How well do first-principles methods describe HgC10N2H8Br2 (Cmmm)?

Volume
- experiment: 12.59 Å³/atom (296 K, diffraction)
- calculated, r2SCAN+rVV10: 12.35 Å³/atom